Calculations on PbCs<sub>2</sub>Si (P-42c) with DFT-HSE06 yield an average volume per atom of 46.1 A^3/atom.
With DFT-r2SCAN, we obtain for CePd3Se4 (Pm-3n) an average volume per atom of 21.9 A^3/atom.
Calculations on BiBaK (P6<sub>3</sub>/mmc) with DFT-r2SCAN yield an average volume per atom of 41.0 A^3/atom.
Calculations on MnPb<sub>2</sub>O<sub>4</sub> (P4<sub>2</sub>/mbc) with r2SCAN+U yield an average volume per atom of 15.5 A^3/atom. When MnPb2O4 (P-421c) is measured, the volume is 14.98 Å³/atom (diffraction).
With DFT-HSE06, we obtain for Mo<sub>3</sub>Al<sub>4</sub>Mn<sub>2</sub>BeMgO<sub>16</sub> (P3m1) an average volume per atom of 10.1 A^3/atom.
With r2SCAN+rVV10, we obtain for Ga<sub>2</sub>Er<sub>7</sub>Si<sub>6</sub> (Immm) an average volume per atom of 20.6 A^3/atom.
Calculations on MoCrSe<sub>2</sub>S<sub>2</sub> (Pmc2<sub>1</sub>) with r2SCAN+rVV10 yield an average volume per atom of 18.9 A^3/atom.
Calculations on chalcopyrite CuBSe<sub>2</sub> with DFT-r2SCAN yield an average volume per atom of 16.9 A^3/atom.
With DFT-r2SCAN, we obtain for Ti<sub>5</sub>In<sub>2</sub>O<sub>12</sub> (C2/m) an average volume per atom of 12.7 A^3/atom.
With r2SCAN+rVV10, we obtain for HgMg<sub>2</sub>As<sub>2</sub> (Ibca) an average volume per atom of 24.2 A^3/atom.
With DFT-r2SCAN, we obtain for LuGdO<sub>3</sub> (Pba2) an average volume per atom of 14.8 A^3/atom.
Calculations on TaZn2Ga (P4/mmm) with DFT-r2SCAN yield an average volume per atom of 14.8 A^3/atom.
Calculations on CuHg2GaTe4 (I-4) with r2SCAN+rVV10 yield an average volume per atom of 30.5 A^3/atom.
With DFT-r2SCAN, we obtain for calcium difluoride (P4<sub>2</sub>/mnm) an average volume per atom of 15.8 A^3/atom. When CaF2 (Fm-3m) is measured, the volume is 13.59 Å³/atom (diffraction).
Calculations on HfMnBi<sub>2</sub>O<sub>6</sub> (R3) with r2SCAN+U yield an average volume per atom of 14.1 A^3/atom.
With DFT-r2SCAN, we obtain for Ag<sub>2</sub>SrGeS<sub>4</sub> (I-42m) an average volume per atom of 22.5 A^3/atom.